compound & symmetry & system & method & remark & result & lab value \\
\hline
B$_3$N$_2$P & Imm2, #44 & - & r2SCAN & - & computed band gap 0.79 eV & - \\
palladium silicide (Pd$_2$Si) & Fm$\bar{3}$m, #225 & +1.5% isotropic strain within the (001) plane & PBEsol & - & density 8.762 g/cm³; mean distance to the nearest neighbour 2.458 Å; shortest distance from Pd to its first shell of neighbours 2.458 Å; longest distance from Pd to its first shell of neighbours 2.458 Å; strain normal to the (001) plane -2.227 % & unstrained Pd2Si (hexagonal, large cell, P-62m): density = 9.46 g/cm³ \\
TaMo$_3$S$_6$Se$_2$ & Imm2, #44 & uniaxial strain ∥ [100]: -1% & GFN1-xTB (tight binding) & - & density of states within about 0.4 eV of the Fermi level 0.358 states/eV per atom & - \\
ZrTi$_3$O$_8$ & P2, #3 & - & HSE03 & - & computed band gap 4.12 eV & - \\
MgZnO2 & R-3m & +0.8% biaxial strain in the (0001) plane & PBE+D3 & - & computed smallest direct gap 2.579 eV & MgZnO2 (alloy, P63mc): band gap = 4.5 eV (film) \\
Fe$_3$CoPt$_4$Ni$_4$ & Pmm2, #25 & uniaxial strain ∥ [100]: +1% & PET-OMat-S (machine-learned potential) & - & volume 12.9 Å³/atom & - \\
TaGe & F$\bar{4}$3m, #216 & - & PBE & - & density of states within about 0.2 eV of the Fermi level 0.841 states/eV per atom; mean Fermi velocity 3.756 10⁵ m/s; elastic constant C11 97.84 GPa; elastic constant C12 84.62 GPa; elastic constant C44 -11.62 GPa & - \\
tungsten disilicide (WSi$_2$) & Fddd, #70 & - & PBEsol & doubtful: it includes the strain energy of another functional's geometry & formation energy -0.03 eV/atom & WSi2 (MoSi2-type, C11b, I4/mmm): formation enthalpy = -92 kJ/mol (298 K) \\